SnSiO4 [Cmmm], +3% biaxial strain in the (001) plane, other dimensions held
functional: HSE06@PBE
calculated minimum vertical band gap: 3.316 eV

rock-salt CaO, at 6 GPa
functional: HSE06@PBE
calculated minimum vertical band gap: 6.004 eV
measured: CaO (NaCl structure, Fm-3m) at ambient pressure: smallest direct gap = 6.88 eV (2 K, at X)

orthorhombic Al2B2N3As [#25]
functional: PBE0
calculated minimum vertical band gap: 2.626 eV

trigonal ordered In0.25Ga0.75Se0.5S0.5 [#156], -0.75% biaxial strain in the (0001) plane
functional: PBE0
calculated minimum vertical band gap: 2.681 eV

BaZrO2Cl2 [P4mm], at 16 GPa
functional: HSE06@PBE
calculated minimum vertical band gap: 4.171 eV

BaIn2Te4, nanosheet, on the lattice of BaBi2Te4
functional: PBE0@PBE
calculated minimum vertical band gap: 2.054 eV

bulk Janus 3R-MoSSe
functional: GFN1-xTB (tight binding)
remark: doubtful: it relaxed to a cell whose proportions differ from the given one's by over 8%
calculated minimum vertical band gap: 1.304 eV

β-Ge3N4, +1.6% uniaxial strain along [0001], other dimensions held
functional: HSE06@PBE
calculated minimum vertical band gap: 3.110 eV

trigonal ordered In0.5Al0.5N [#156], +1% biaxial strain in the (11-20) plane
functional: HSE06@PBE
calculated minimum vertical band gap: 1.906 eV
measured: In0.5Al0.5N (alloy, wurtzite, P63mc): optical gap = 2.56 eV (film, sputtered on sapphire, degenerate n-type 10^20-10^21 cm-3, Burstein-Moss shifted)

rhombohedral Li2BiSbO6 [#146]
functional: HSE06@PBE
calculated minimum vertical band gap: 3.421 eV

CdZnIn4O8 [F-43m]
functional: PBE0@PBE
calculated minimum vertical band gap: 3.387 eV

rhombohedral K4ScTaCl12 [#166]
functional: DFT (PBEsol)
calculated minimum vertical band gap: 1.586 eV

monoclinic ordered AlP0.375As0.625 [#6], -2.4% uniaxial strain along [001]
functional: HSE06@PBE
calculated minimum vertical band gap: 1.968 eV

monoclinic HfSSe [#12], +0.75% shear strain between [010] and [001]
functional: GW (G₀W₀@PBE)
calculated minimum vertical band gap: 1.157 eV

Pb2ZrTiO6 [R3m]
functional: DFT (PBE)
calculated minimum vertical band gap: 2.826 eV

tetragonal ordered Hf0.25Ti0.25Zr0.5O2 [#121]
functional: HSE03
calculated minimum vertical band gap: 4.992 eV

cubic Ca2SbPO6 [#225]
functional: optB86b-vdW
calculated minimum vertical band gap: 3.194 eV

trigonal ordered Cd0.5Hg0.5S [#156], -0.75% biaxial strain in the (0001) plane
functional: DFT-LDA
calculated minimum vertical band gap: 0.326 eV

14H-SiC [P3m1], +1% biaxial strain in the (0001) plane
functional: PBE0@PBE
calculated minimum vertical band gap: 4.608 eV
measured: unstrained SiC (3C, F-43m): smallest direct gap = 5.8 eV (X5v-X1c critical point transition, assigned with band calculation, reflectivity)

trigonal C3Si [#156], +1.2% shear strain between [0001] and [1-100]
functional: WC
calculated minimum vertical band gap: 3.495 eV

Ge2As2STe4 [R3m], +2% biaxial strain in the (0001) plane, other dimensions held
functional: HSE06 hybrid DFT
calculated minimum vertical band gap: 0.662 eV

hexagonal Rb2S [#194], on the lattice of K2S
functional: DFT-LDA
calculated minimum vertical band gap: 2.825 eV

rhombohedral ordered GaP0.6As0.4 [#160], +1% uniaxial strain along [0001], other dimensions held
functional: PBE+D3(BJ)
calculated minimum vertical band gap: 1.181 eV
measured: GaP0.6As0.4 (alloy, F-43m): smallest direct gap = 2.16 eV (polycrystal, 1e+17 carriers per cm³, 300 K, electroreflectance)

brownmillerite Sr2In2O5 [#46], +0.8% uniaxial strain along [100]
functional: DFT (PBE)
calculated minimum vertical band gap: 1.007 eV

rhombohedral MoAsF [#160], +0.75% uniaxial strain along [1-100]
functional: WC
calculated minimum vertical band gap: 1.299 eV

trigonal BaAlSiH [#156], +3% biaxial strain in the (10-10) plane, other dimensions held
functional: GW (G₀W₀@PBE)
remark: doubtful: the step to a band edge, which was taken from another method's bands, may not hold here
calculated minimum vertical band gap: 1.312 eV

orthorhombic ordered GaP0.25As0.5Sb0.25 [#25]
functional: HSE06 hybrid DFT
remark: doubtful: the step to a band edge, which was taken from another method's bands, may not hold here
calculated minimum vertical band gap: 1.058 eV

tetragonal ordered Mo0.5W0.5O3 [#99], +2.25% biaxial strain in the (001) plane
functional: LAK
calculated minimum vertical band gap: 0.537 eV

trigonal B2NP [#156]
functional: DFT-LDA
calculated minimum vertical band gap: 1.015 eV

trigonal GaAl2PAs2 [#156]
functional: GW (G₀W₀@PBE)
calculated minimum vertical band gap: 2.288 eV

ilmenite-type ZnSnO3 [R-3], +3% biaxial strain in the (0001) plane, other dimensions held
functional: HSE06 hybrid DFT
calculated minimum vertical band gap: 2.906 eV
measured: unstrained ZnSnO3 (R-3): optical gap = 3.7 eV (at an unstated temperature, by optical absorption)

monoclinic LiNbO3 [#12]
functional: DFT-LDA
calculated minimum vertical band gap: 3.552 eV
measured: LiNbO3 (R3c): smallest direct gap = 3.8 eV (single crystal, optical absorption)